Computed values

Task: estimate the HSE06 result for LiZnP [F-43m, #216].
Answer: calculated band gap 1.91 eV
In experiments on it, the band gap is 2.12 eV (95 K).

Q: What does r²SCAN give for ordered CuGa₀.₅Al₀.₅S₂ [I-4, #82]?
A: The calculated band gap is 1.70 eV.

Task: estimate the G0W0 with spin-orbit coupling result for Ti₂SnO₅ [P2₁/m, #11].
Answer: calculated band gap 3.28 eV

Task: estimate the r2SCAN+rVV10 result for Ba₄VN₄ [P-1, #2].
Answer: calculated band gap 0.18 eV

Task: estimate the HSE06 result for ScIn(AsO₄)₂ [C2/m, #12].
Answer: calculated band gap 4.64 eV

Task: estimate the r2SCAN+rVV10 result for YFe₂SiC [Cmcm, #63].
Answer: calculated band gap 0.00 eV
Measurements on it find a band gap of 0 eV (a metal, no gap).

Task: estimate the an optimally tuned hybrid with spin-orbit coupling result for Ag2Te4O11 [P-1].
Answer: calculated band gap 4.02 eV

Task: estimate the HSE06 result for spinel CdIn₂Se₄.
Answer: calculated band gap 1.06 eV
When CdIn2Se4 (P-42m) is measured, the band gap is 1.55 eV (photocurrent spectral response in a photoelectrochemical cell).

Task: estimate the HSE06 result for Na₆Sn₂Se₇ [C2/c, #15].
Answer: calculated band gap 2.41 eV

Q: What does r2SCANh give for Sc₁₅In₁₆GaO₄₈ [R3, #146]?
A: The calculated band gap is 4.64 eV.

Q: What does r2SCAN+rVV10 give for LiNbO3-type MgTiO₃?
A: The calculated band gap is 3.89 eV.
Experiment gives MgTiO3 (R-3) a band gap of 3.7 eV (298 K).

Task: estimate the HSE06 result for Sc₂GaS [Cmcm, #63].
Answer: calculated band gap 0.00 eV

Q: What does HSE06 give for BaBeSiO4 [Cm]?
A: The calculated band gap is 6.32 eV.

Q: What does G0W0 with spin-orbit coupling give for InGaN2 [I-42d]?
A: The calculated band gap is 1.49 eV.
When In0.5Ga0.5N (alloy, wurtzite, P63mc) is measured, the band gap is 1.75 eV (film, 295 K, optical absorption).

Task: estimate the DD-r2SCANH with spin-orbit coupling result for Sr₃SiO₅ [I4/mcm, #140].
Answer: calculated band gap 7.19 eV

Q: What does an optimally tuned hybrid with spin-orbit coupling give for ordered Sr₀.₂₅Ca₀.₇₅HfO₃ [Pm, #6]?
A: The calculated band gap is 6.85 eV.

Q: What does DD-RSH-CAM with spin-orbit coupling give for ordered In₀.₅Ga₀.₅Te₀.₅Se₀.₅ [P-6m2, #187]?
A: The calculated band gap is 1.16 eV.

Task: estimate the HSE06 with spin-orbit coupling result for wurtz-kesterite Ag₂ZnSiS₄.
Answer: calculated band gap 2.95 eV
In the lab, Ag2ZnSiS4 (Pc) shows a band gap of 3.28 eV (monoclinic, direct).

Q: What does G0W0 with spin-orbit coupling give for orthorhombic LaInO3 [Pnma]?
A: The calculated band gap is 4.70 eV.

Task: estimate the r²SCAN result for ErAgSe₂ [P2₁2₁2₁, #19] (remark: 4f levels left out).
Answer: calculated band gap 1.59 eV

Q: What does DD-RSH-CAM with spin-orbit coupling give for thortveitite-type Sc₂Ge₂O₇ [C2/m, #12]?
A: The calculated band gap is 8.03 eV.

Q: What does HSE06 give for ordered CdTe₀.₂₅Se₀.₇₅ [I-42m, #121]?
A: The calculated band gap is 1.42 eV.

Q: What does PBEsol give for Y₃Pt [Pnma, #62]?
A: The calculated band gap is 0.00 eV.

Q: What does r²SCAN give for Ti₃SbH [Pm-3m, #221]?
A: The calculated band gap is 0.00 eV.

Task: estimate the HSE06 result for LiBiBr4 [C2/m].
Answer: calculated band gap 3.11 eV

Q: What does HSE06 give for BaAg₂SiS₄ [I-42m, #121]?
A: The calculated band gap is 2.02 eV.
Experiment gives it a band gap of 2.2 eV (tetragonal).

Task: estimate the HSE06 result for BiAl53N54 [R3].
Answer: calculated band gap 3.18 eV

Q: What does HSE06 give for BaSbO₃ [R-3, #148]?
A: The calculated band gap is 1.54 eV.
In the lab, BaSbO3 (breathing-distorted cubic perovskite, Fm-3m) shows a smallest direct gap of 2.54 eV (powder, 300 K, diffuse reflectance spectroscopy).

Task: estimate the HSE06 result for Cd₂₄Zn₇VO₃₂ [Cm, #8].
Answer: calculated band gap 0.00 eV

Task: estimate the PBE0 result for Ruddlesden-Popper Sr₂TiO₄ [I4/mmm, #139].
Answer: calculated band gap 4.32 eV
When Sr2TiO4 (I4/mmm) is measured, the band gap is 3.46 eV (K2MgF4-type layered perovskite, powder, diffuse reflectance spectroscopy).

Q: What does r2SCANh give for ZrGe₇Si₁₆S₄₈ [C2, #5]?
A: The calculated band gap is 2.73 eV.

Q: What does r²SCAN give for Sc₁₆HfGe₁₅O₅₆ [R-3m, #166]?
A: The calculated band gap is 4.13 eV.